Simulation summary

[r2SCAN+D4] D022 VNi3: volume = 10.8 Å³ per atom [measured: volume = 11.14 Å³/atom (diffraction)]
[revTPSS] LaAl (Cmcm): volume = 25.8 Å³ per atom